Task: estimate the GGA-PBE result for SrFe2As2 (Sr-122) (I4/mmm) (remark: doubtful).
Answer: volume 18.4 A^3/atom
When SrFe2As2 (I4/mmm) is measured, the volume is 19.04 Å³/atom (diffraction).